Computed values

SevenNet-l3i5 (machine-learned potential) run on TaRuCu2 (Pmmn) finished: formation energy from the elements = -0.18 eV atom⁻¹
MACE-MPA-0 (machine-learned potential) run on Ta₄W₃Ru (Fmmm) finished: V/N = 16.8 Å³/atom
r2SCAN+D3(BJ) run on C₉H₃Cl₂NO₂S (C2/c), at p = 1.5 GPa finished: V/N = 11.8 Å³/atom [lab value: C9H3Cl2NO2S (C2/c) at ambient pressure: volume 13.11 Å³/atom (120 K, diffraction)]
MACE-MPA-0 (machine-learned potential) run on InSbSTe₂ (Imm2) finished: formation energy from the elements = -0.12 eV atom⁻¹